formula & space group & case & functional & remark & result & experimental value \\
\hline
NaYOsH6 & F-43m & at 8 GPa & r²SCAN & - & calculated min. direct gap 3.424 eV & - \\
Ba$_{2}$NiPt$_{2}$ & P$\bar{3}$m1, trigonal & - & HSE06 & - & ΔE$_{f}$ -0.49 eV/atom & - \\
tetragonal strontium hafnate & I4/mcm, tetragonal & - & LC-ωPBE & - & calculated electronic band gap 11.24 eV & SrHfO3 (cubic perovskite, Pm-3m): band gap = 6.1 eV \\
InGa$_{5}$P$_{6}$ & R3, rhombohedral & - & r²SCAN & - & volume 21.1 Å³/atom & - \\
PdAu$_{2}$In$_{4}$ & R$\bar{3}$m, rhombohedral & - & PET-OMat-S (machine-learned potential) & without LO-TO splitting & highest-frequency Γ mode without LO–TO splitting 171 cm^-1 & - \\
InAl$_{3}$Sb$_{4}$ & Pmm2, orthorhombic & uniaxial [100] strain of -1.6% & r²SCAN & - & lowest Γ-point phonon frequency excluding acoustic modes (imaginary reported as negative) 47.56 cm^-1; orientationally averaged electronic relative permittivity ε$_{r}$,∞ 11.06; long-wavelength refractive index n$_{∞}$ averaged over polarisation directions 3.325 & - \\
silica & P6$_{3}$22, hexagonal & uniaxial [0001] strain of +2.4% & GGA-PBEsol & without LO-TO splitting & highest-frequency Γ mode without LO–TO splitting 1187 cm^-1 & unstrained SiO2 (P42/mnm): highest zone-centre phonon = 966.2 cm⁻¹ (Raman) \\
Ru$_{2}$GeO & R3m, rhombohedral & - & LDA & - & volume 12.6 Å³/atom & - \\
Ti$_{3}$WN$_{2}$ & Imm2, orthorhombic & - & mBEEF & doubtful: it includes the strain energy of another functional's geometry & ΔE$_{f}$ -1.04 eV/atom & - \\
Ba$_{2}$RhPd & R3m, rhombohedral & - & GGA-PBEsol & - & volume 35.7 Å³/atom & - \\
Sc$_{2}$SbBi & P6$_{3}$/mmc, hexagonal & 1 GPa & r²SCAN & without LO-TO splitting & highest-frequency Γ mode without LO–TO splitting 257 cm^-1 & - \\
RbBrF$_{2}$ & R$\bar{3}$m, rhombohedral & (0001) plane strained biaxially by -0.75% & GGA-PBEsol & without LO-TO splitting & highest-frequency Γ mode without LO–TO splitting 457 cm^-1 & - \\
Sr$_{2}$HfSe$_{4}$ & Pbam, orthorhombic & same cell size and shape as Sr$_{2}$HfS$_{4}$ & HSE06 & - & calculated electronic band gap 1.56 eV & - \\
Si$_{5}$GeSn$_{4}$ & R3m, rhombohedral & 4 GPa & GGA-PBEsol & - & volume 24.4 Å³/atom & - \\
D022 TaNi3 & I4/mmm & - & HSE06 & - & D(E) averaged from about 0.2 eV below to about 0.2 eV above E$_{F}$ 0.260 states/eV per atom; mean magnitude of the group velocity on the Fermi surface 6.354 10⁵ m/s & - \\
NaYS2 & R-3m & - & r²SCAN & - & static dielectric constant ε$_{0}$ 12.2 & - \\
CsCd$_{4}$P$_{3}$ & P4/mmm, tetragonal & - & HSE06 & - & calculated min. direct gap 1.202 eV & - \\
Cd$_{3}$Hg$_{2}$S$_{4}$Te & Imm2, orthorhombic & 4 GPa & N12 & - & lowest Γ-point phonon frequency excluding acoustic modes (imaginary reported as negative) 17.34 cm^-1 & - \\
phosphorus trifluoride & Ama2, orthorhombic & 1 GPa & r2SCAN+D3(BJ) & doubtful & volume 15.5 Å³/atom & - \\
LiZnSbO$_{4}$ & I$\bar{4}$, tetragonal & - & GGA-PBEsol & - & elastic constant C$_{33}$ 94.90 GPa; elastic constant C$_{44}$ 34.27 GPa; VRH Poisson's ratio 0.351 & - \\
Rb2AsI5 & I4mm & - & PBEsol+D3(BJ) & - & electron band mass 0.54 m₀ & - \\
BaSiO3 & Pm-3m & on the lattice of SrSiO3 & HSE06 & - & calculated electronic band gap 4.67 eV & - \\
NbRhCo$_{4}$ & F$\bar{4}$3m, cubic & - & SOGGA & - & D(E) averaged from about 0.2 eV below to about 0.2 eV above E$_{F}$ 1.596 states/eV per atom; spin polarisation near the Fermi level -62.21 %; max. atomic spin moment m$_{s}$ 1.347 μB & - \\
Ir$_{2}$CuZn$_{3}$ & Cmmm, orthorhombic & - & r²SCAN & without LO-TO splitting & highest-frequency Γ mode without LO–TO splitting 258 cm^-1 & - \\
TiAg$_{5}$ & P4/mmm, tetragonal & - & SCAN & doubtful: it includes the strain energy of another functional's geometry & ΔE$_{f}$ 0.02 eV/atom & - \\
Ca3Ag2Cu & Cmmm & - & LDA & - & ΔE$_{f}$ -0.22 eV/atom & - \\
Sr$_{3}$SeTe$_{2}$ & P$\bar{3}$m1, trigonal & - & DD-PBE0 & - & calculated min. direct gap 3.435 eV & - \\
Pd$_{3}$Cu$_{2}$Ge & Cmmm, orthorhombic & uniaxial [010] strain of -3% & AM05 & - & D(E) averaged from about 0.2 eV below to about 0.2 eV above E$_{F}$ 0.254 states/eV per atom; strain energy E$_{s}$ 4.184 meV atom⁻¹; axial stress under uniaxial loading (tensile positive) -3.367 GPa & - \\
Hf2InGa & P4/mmm & - & HSE06 & - & lowest Γ-point phonon frequency excluding acoustic modes (imaginary reported as negative) 81.86 cm^-1 & - \\
KIrTe$_{2}$ & P6$_{3}$/mmc, hexagonal & - & GGA-PBEsol & doubtful & orientationally averaged electronic relative permittivity ε$_{r}$,∞ 13.05; long-wavelength refractive index n$_{∞}$ averaged over polarisation directions 3.613 & - \\
Fe$_{7}$Al$_{2}$ & P$\bar{3}$m1, trigonal & (0001) plane strained biaxially by +1.2% & r²SCAN & - & net spin moment 1.94 μ_B/atom & - \\
MgPtPd$_{2}$ & P4/mmm, tetragonal & (001) plane strained biaxially by +1% & r²SCAN & - & strain perpendicular to the (001) plane -1.447 % & - \\